Simulation summary

super-Cmcm InSb, +2.4% uniaxial strain along [100], other dimensions held by PET-OMat-S (machine-learned potential) (remark: without LO-TO splitting) -> highest phonon wavenumber at q = 0 (without LO–TO splitting) 145 1/cm; vs experiment: unstrained InSb (zincblende, F-43m): highest zone-centre phonon = 179.6 cm⁻¹ (300 K, polarized micro-Raman)
In4AlP4Bi (Imm2, No. 44) by PET-OMAD-S (machine-learned potential) (remark: without LO-TO splitting) -> highest phonon wavenumber at q = 0 (without LO–TO splitting) 390 1/cm
K2Tl3InBr6 (C2, No. 5), +1% biaxial strain in the (001) plane by DFT (r2SCAN) (remark: without LO-TO splitting) -> highest phonon wavenumber at q = 0 (without LO–TO splitting) 125 1/cm
CaIn3Zn (I4mm, No. 107) by SevenNet-0 (machine-learned potential) (remark: without LO-TO splitting) -> highest phonon wavenumber at q = 0 (without LO–TO splitting) 180 1/cm
CdS (R3m, No. 160) by DFT (PBEsol) (remark: without LO-TO splitting) -> highest phonon wavenumber at q = 0 (without LO–TO splitting) 295 1/cm; vs experiment: CdS (F-43m): highest zone-centre phonon = 246 cm⁻¹ (film, 4.1 nm, 100 K, in situ resonant Raman)
LaZnGa2 (R-3m, No. 166) by hybrid DFT (HSE06) (remark: without LO-TO splitting) -> highest phonon wavenumber at q = 0 (without LO–TO splitting) 201 1/cm
MgGaPd2 (Fm-3m, No. 225) by hybrid DFT (HSE06) (remark: without LO-TO splitting) -> highest phonon wavenumber at q = 0 (without LO–TO splitting) 277 1/cm
VRuGa (I4mm, No. 107) by DFT (PBEsol) (remark: without LO-TO splitting) -> highest phonon wavenumber at q = 0 (without LO–TO splitting) 332 1/cm
Co2AgAl3 (P4/mmm, No. 123) by DFT (PBEsol) (remark: without LO-TO splitting) -> highest phonon wavenumber at q = 0 (without LO–TO splitting) 374 1/cm
CsIrS2 (R-3m, No. 166) by SevenNet-l3i5 (machine-learned potential) (remark: without LO-TO splitting) -> highest phonon wavenumber at q = 0 (without LO–TO splitting) 308 1/cm
Sr2TaNO3 (Cmcm, No. 63), -1.2% biaxial strain in the (010) plane by DFT (PBEsol) (remark: without LO-TO splitting) -> highest phonon wavenumber at q = 0 (without LO–TO splitting) 990 1/cm
Sb3Se2 (R-3m, No. 166), -3.6% biaxial strain in the (0001) plane, other dimensions held by GAM (remark: without LO-TO splitting) -> highest phonon wavenumber at q = 0 (without LO–TO splitting) 190 1/cm
ZrTa3Si4Te4 (I4mm, No. 107), +2.4% biaxial strain in the (001) plane, other dimensions held by rVV10 (remark: without LO-TO splitting) -> highest phonon wavenumber at q = 0 (without LO–TO splitting) 359 1/cm
CsScTe2 (P63/mmc, No. 194) by DFT (r2SCAN) (remark: without LO-TO splitting) -> highest phonon wavenumber at q = 0 (without LO–TO splitting) 242 1/cm
AlB3P2As2 (P3m1, No. 156), -2% biaxial strain in the (0001) plane by DFT (r2SCAN) (remark: without LO-TO splitting) -> highest phonon wavenumber at q = 0 (without LO–TO splitting) 747 1/cm
MgSc2CAs (P4/mmm, No. 123), on the lattice of MgSc2CSb by DFT (PBEsol) (remark: without LO-TO splitting) -> highest phonon wavenumber at q = 0 (without LO–TO splitting) 592 1/cm